D019 Ti3In (P63/mmc) by r2SCAN+rVV10 → shear modulus 51 GPa, Young's modulus 133 GPa
ε-Fe2N-type W₂C by DFT (PBEsol) → shear modulus 180 GPa, Young's modulus 462 GPa; vs experimental value: Young's modulus = 444 GPa (polycrystal, extrapolated to zero porosity from the density dependence)
orthorhombic ZnGaSnSb₃ (Imm2) by r2SCAN+rVV10 → shear modulus 28 GPa, Young's modulus 72 GPa
monoclinic Hf₂Zr₂N₃ (C2/m) by r2SCAN+rVV10 → shear modulus 120 GPa, Young's modulus 306 GPa